Calculated properties

Task: estimate the HSE06 hybrid DFT result for CsRbAu2Se2 (Amm2).
Answer: a-axis lattice constant 7.112 Å, unit-cell edge length b 7.128 Å, lattice parameter c 8.678 Å, mass density 5.815 g cm⁻³, average nearest-neighbor distance ⟨d_NN⟩ 2.816 Å and average bond length from Rb to its 13 closest atoms 3.933 Å

Q: What does r2SCAN meta-GGA give for Zr3CN (R32)?
A: The a-axis lattice constant is 5.700 Å, the lattice parameter c is 15.94 Å, the mass density is 6.655 g cm⁻³ and the average nearest-neighbor distance ⟨d_NN⟩ is 2.292 Å.

Q: What does r2SCAN meta-GGA give for ordered MgS0.2Se0.8 (Immm) (at p = 6 GPa)?
A: The a-axis lattice constant is 3.731 Å, the unit-cell edge length b is 5.281 Å, the lattice parameter c is 18.67 Å, the mass density is 4.239 g cm⁻³, the average nearest-neighbor distance ⟨d_NN⟩ is 2.616 Å and the shortest S–X distance (X in the first shell) is 2.568 Å.

Task: estimate the r2SCAN meta-GGA result for LaLuCo2Si2 (Imma) (uniaxial [100] strain of -2.4%).
Answer: a-axis lattice constant 5.306 Å, mass density 7.367 g cm⁻³, average nearest-neighbor distance ⟨d_NN⟩ 2.471 Å and longest La bond length in the first coordination shell 3.934 Å

Q: What does r2SCAN meta-GGA give for rhombohedral LaAlO3 (-4.5% (0001) biaxial strain)?
A: The a-axis lattice constant is 5.127 Å, the lattice parameter c is 13.40 Å, the mass density is 6.987 g cm⁻³, the average nearest-neighbor distance ⟨d_NN⟩ is 1.996 Å, the shortest O–X distance (X in the first shell) is 1.854 Å and the longest O bond length in the first coordination shell is 1.854 Å.
As measured, unstrained LaAlO3 (pseudo-cubic perovskite, R-3c) has a = 3.79 Å (single crystal, pseudo-cubic lattice parameter). As measured, unstrained LaAlO3 (pseudocubic perovskite, R-3c) has a density of 6.51 g/cm³ (single crystal, 298 K).

Task: estimate the r2SCAN meta-GGA result for β-PtI2 (P21/c).
Answer: a-axis lattice constant 6.829 Å, unit-cell edge length b 8.953 Å, lattice parameter c 7.037 Å, mass density 7.122 g cm⁻³, average nearest-neighbor distance ⟨d_NN⟩ 2.611 Å and β angle of the conventional unit cell 103.3 deg
In experiments on PtI2 (P21/c), the density is 7.65 g/cm³.

Q: What does r2SCAN meta-GGA give for GaAl2P3 (C222)?
A: The a-axis lattice constant is 5.471 Å, the unit-cell edge length b is 16.41 Å, the lattice parameter c is 5.470 Å, the mass density is 2.929 g cm⁻³ and the average nearest-neighbor distance ⟨d_NN⟩ is 2.368 Å.

Q: What does r2SCAN meta-GGA give for LaSO (I4/mmm)?
A: The a-axis lattice constant is 4.051 Å, the lattice parameter c is 15.03 Å, the mass density is 5.036 g cm⁻³ and the average nearest-neighbor distance ⟨d_NN⟩ is 2.286 Å.

Q: What does HSE06 hybrid DFT give for YScIn2N4 (P4mm)?
A: The a-axis lattice constant is 3.326 Å, the lattice parameter c is 9.228 Å, the mass density is 6.824 g cm⁻³, the average nearest-neighbor distance ⟨d_NN⟩ is 2.258 Å, the shortest Y–X distance (X in the first shell) is 2.339 Å and the longest Y bond length in the first coordination shell is 2.390 Å.

Q: What does r2SCAN meta-GGA give for Ru2Rh4In5Ga (I4mm) (uniaxial [110] strain of +2%)?
A: The a-axis lattice constant is 4.520 Å, the lattice parameter c is 18.86 Å, the mass density is 10.85 g cm⁻³, the average nearest-neighbor distance ⟨d_NN⟩ is 2.723 Å, the shortest Ga–X distance (X in the first shell) is 2.654 Å and the longest Ga bond length in the first coordination shell is 3.241 Å.

Task: estimate the r2SCAN meta-GGA result for Sr2Au2ZnSi5 (Amm2).
Answer: a-axis lattice constant 6.274 Å, unit-cell edge length b 6.195 Å, lattice parameter c 10.15 Å, mass density 6.525 g cm⁻³, average nearest-neighbor distance ⟨d_NN⟩ 2.676 Å and shortest Zn–X distance (X in the first shell) 2.591 Å

Q: What does r2SCAN meta-GGA give for YAuSi (P63mc)?
A: The a-axis lattice constant is 4.254 Å, the lattice parameter c is 7.909 Å, the mass density is 8.413 g cm⁻³ and the average nearest-neighbor distance ⟨d_NN⟩ is 2.677 Å.
In experiments on it, a = 4.288 Å (single crystal, single-crystal diffractometry).